First-principles data

Calculations on BaCu2As2 (space group P4/mmm) with PET-MAD-S 1.6 (machine-learned potential) yield a lowest optical phonon at the zone centre (negative if imaginary) of 87.04 cm⁻¹. Calculations on V3N (space group P6322) (on the lattice of Co3N) with MACE-MPA-0 (machine-learned potential) yield a lowest optical phonon at the zone centre (negative if imaginary) of 19.82 cm⁻¹. Calculations on BiSbO4 (space group I4_1/a) (same cell size and shape as BiVO4) with r²SCAN yield a lowest optical phonon at the zone centre (negative if imaginary) of 28.71 cm⁻¹. In experiments on unstrained GeO2 (P42/mnm), the electronic permittivity is 4.1 (in the basal plane). In experiments on unstrained GeO2 (quartz, P3121), the refractive index is 1.735. Calculations on alpha-PbO2-type GeO2 (space group Pbcn) (shear strain of +1.5% between the [010] and [100] directions) with GGA-PBEsol yield a lowest optical phonon at the zone centre (negative if imaginary) of 188.7 cm⁻¹, a mean electronic relative permittivity of 4.591 and a long-wavelength refractive index (mean over directions) of 2.143. Calculations on Ni2IrRuSi8 (space group P4/mmm) with PET-OMat-S (machine-learned potential) yield a lowest optical phonon at the zone centre (negative if imaginary) of 109.1 cm⁻¹. Calculations on ZrAgGa2 (space group P4/mmm) (-1.5% biaxial strain in the (001) plane) with PET-OMAD-S (machine-learned potential) yield a lowest optical phonon at the zone centre (negative if imaginary) of 81.29 cm⁻¹. With SevenNet-0 (machine-learned potential), we obtain for Al4CdP4Te (space group R3m) (under uniaxial strain of -1% in the [11-20] direction) a lowest optical phonon at the zone centre (negative if imaginary) of 29.01 cm⁻¹. With r²SCAN, we obtain for RbHO (space group Cmc2_1) a lowest optical phonon at the zone centre (negative if imaginary) of 59.10 cm⁻¹, a mean electronic relative permittivity of 2.476 and a long-wavelength refractive index (mean over directions) of 1.573. Calculations on Pd3Mg2Si (space group R-3m) with SevenNet-l3i5 (machine-learned potential) yield a lowest optical phonon at the zone centre (negative if imaginary) of -40.47 cm⁻¹. With vdW-DF3-opt2, we obtain for α-CO (at 1.5 GPa) a lowest optical phonon at the zone centre (negative if imaginary) of 55.57 cm⁻¹. Calculations on chalcopyrite MgSiP2 (space group I-42d) with GGA-PBEsol yield a lowest optical phonon at the zone centre (negative if imaginary) of 114.7 cm⁻¹. With r²SCAN, we obtain for GaCuW4 (space group I422) a lowest optical phonon at the zone centre (negative if imaginary) of 68.16 cm⁻¹.